Crystal	Symmetry	System	Functional	Remark	Result	expt.
CeSnO4	R-3m	1/1 superlattice	PBEsol	-	compression modulus 193 GPa	-
TaRhAu	I4mm	-	r²SCAN	-	electronic density of states near the Fermi level (within about 0.4 eV) 0.493 states/eV per atom	-
Rb2ZrI3Br3	R3m	1/1 superlattice	HSE06	-	calculated band gap Eg 2.98 eV	-
VPdPt	Pmmm	1/1 superlattice	LDA	-	heat of formation -0.47 eV per atom	-
rock-salt CdTe	Fm-3m	-	MS2	-	electronic density of states near the Fermi level (within about 0.4 eV) 0.436 states/eV per atom	-
ordered ZnTe0.5Se0.5	I-42d	-	evGW@r²SCAN	-	calculated band gap Eg 2.69 eV	ZnTe0.5Se0.5 (alloy, F-43m): band gap 2.12 eV
Pb3SnTe4	C2/m	-	GFN1-xTB (tight binding)	-	atomic volume 28.8 Å3/atom	-
β′-NbRu	-	-	r²SCAN	-	atomic volume 15.8 Å3/atom	volume 15.21 Å³/atom (diffraction)
Li4ReWS6	R-3	1/1 superlattice	r²SCAN	-	atomic volume 15.0 Å3/atom	-
Cs2SnGeCl2Br4	Cm	1/1 superlattice	PBEsol	-	volumetric mass density 4.048 g/cc; average nearest-neighbor distance ⟨dNN⟩ 2.869 Å; cell parameter a 8.056 Å; lattice constant b 7.998 Å; c-axis length 10.79 Å; lattice parameter β (conventional cell) 90.28 °	-
PtCu3	R-3m	-	r²SCAN	-	heat of formation -0.07 eV per atom	PtCu3 (Pm-3m): formation enthalpy -43.2 kJ/mol
AgPO2	Pm	-	HSE06+D3	-	calculated band gap Eg 2.18 eV	-
Pb3SnS2Te2	Cm	-	PBEsol	-	atomic volume 28.8 Å3/atom	-
CrMoB	P4/mbm	1/1 superlattice	r²SCAN+rVV10	-	atomic volume 10.7 Å3/atom	-
Pd2B	I4/mcm	-	rev-vdW-DF2	-	electronic density of states near the Fermi level (within about 0.4 eV) 0.391 states/eV per atom	-
Ni3HgAlGa	Pmmm	2 + 2 superlattice	r²SCAN	-	calculated band gap Eg 0.00 eV	-
ordered HgSe0.5S0.5	P-4m2	1/1 superlattice	SG4	-	atomic volume 27.2 Å3/atom	-
wurtzite zinc(II) sulfide	P6_3mc	-	BLYP+U	-	C33 121.6 GPa; C44 27.14 GPa; VRH Poisson's ratio 0.275; vL (polycrystal) 5.208 km/s; S-wave velocity of the polycrystalline material 2.903 km/s; elastic Debye temperature θD 346.3 K	C33 138 GPa (single crystal, ultrasonic), C44 28.6 GPa, Poisson's ratio 0.31 (single crystal); ZnS (F-43m): transverse speed of sound 2.776 km/s (295 K, Voigt-Reuss-Hill average of measured elastic constants); ZnS (phase not stated): longitudinal speed of sound 5.51 km/s; ZnS (zincblende, F-43m): Debye temperature 315 K
BaMg2Sb2	I4/mmm	-	PET-OMat-S (machine-learned potential)	-	atomic volume 31.4 Å3/atom	BaMg2Sb2 (P-3m1): volume 31.92 Å³/atom (diffraction)
ordered Ba0.5Sr0.5Ni3	R-3m	2/2 superlattice	PBEsol	-	heat of formation -0.01 eV per atom	-
In2GaAlSb4	Cm	-	r²SCAN	-	heat of formation -0.22 eV per atom	-
Ca6SiGeO2	P4/mmm	2/2 superlattice	HSE03	doubtful: differences from other cells or methods may come from unequal k-meshes, smearings or other settings	calculated band gap Eg 0.36 eV	Ca6SiGeO2 (alloy, Pnma): band gap 0.84 eV (diffuse reflectance)
CuHg2GaSe4	I-42m	-	SevenNet-0 (machine-learned potential)	-	arithmetic mean of the Voigt and Reuss shear moduli 14.57 GPa; Young's modulus (Voigt–Reuss–Hill average) 39.78 GPa; C11 59.49 GPa; C12 42.60 GPa; C13 43.61 GPa; C33 65.06 GPa	-
rock-salt vanadium monocarbide	Fm-3m	-	HISS	-	atomic volume 8.5 Å3/atom	volume 9.14 Å³/atom (diffraction)
SnPbO2	Pm	1/1 superlattice	rev-vdW-DF2	-	hole effective mass (harmonic mean over directions) 1.407 m_0	-
HfTiFe4Al2	P4/mmm	1/1 superlattice	PBEsol	-	heat of formation -0.45 eV per atom	-
In3Ga3As2Sb4	C222	1/1 superlattice	WC	-	electronic density of states near the Fermi level (within about 0.4 eV) 0.404 states/eV per atom	-
BaWNiAs2	I-4m2	-	PBEsol	-	heat of formation -0.48 eV per atom	-
Hf2Zr2MnFe3	P4mm	2/2 superlattice	HSE06	-	electronic density of states near the Fermi level (within about 0.4 eV) 0.573 states/eV per atom; spin polarization around the Fermi energy -23.32 %; maximum site-projected spin moment 2.844 Bohr magnetons	-
Sr2Fe2As2N	C2/m	-	PET-OMat-S (machine-learned potential)	-	compression modulus 60 GPa	-
ordered Ta0.5Nb0.5Te2	P3m1	2/2 superlattice	rVV10	-	atomic volume 27.9 Å3/atom	-
LiCuAl2Se2S2	C2	1/1 superlattice	PBEsol	-	hole effective mass (harmonic mean over directions) 0.676 m_0	-